Simulation summary

nickel trialuminide in No. 12 was studied in PBE, where its volume per atom equals 14.6 Å³ per atom.
Within PBEsol, chromium tantalate in No. 65 is found to have a volume per atom of 10.7 Å³ per atom.
Within rev-vdW-DF2, Ti2NbSnS8 in P-1 is found to have a volume per atom of 20.5 Å³ per atom.
Within revPBE, HfZr2N4 in No. 74 is found to have a volume per atom of 13.8 Å³ per atom.
Within r2SCAN+D3(BJ), Janus SnSSe in P3m1 is found to have a volume per atom of 24.5 Å³ per atom.
TaW3C4 in No. 221 was studied in PBEsol, where its volume per atom equals 10.4 Å³ per atom.
Within PET-MAD-S 1.6 (machine-learned potential), Pd2InAs in No. 31 is found to have a volume per atom of 17.7 Å³ per atom.
MgCuO2 in Pmn21 was studied in PBEsol, where its volume per atom equals 11.5 Å³ per atom.
Within PBE, Co4CuSi7 in P-43m is found to have a volume per atom of 13.0 Å³ per atom.
ZrTiSi4 in No. 11 was studied in PBE, where its volume per atom equals 15.6 Å³ per atom.
Lu2Si3N4O3 in No. 113 was studied in r2SCAN, where its volume per atom equals 11.4 Å³ per atom.
Within PBE, fcc palladium is found to have a volume per atom of 15.3 Å³ per atom. Experimentally, Pd (Fm-3m) has a volume of 14.75 Å³/atom (diffraction).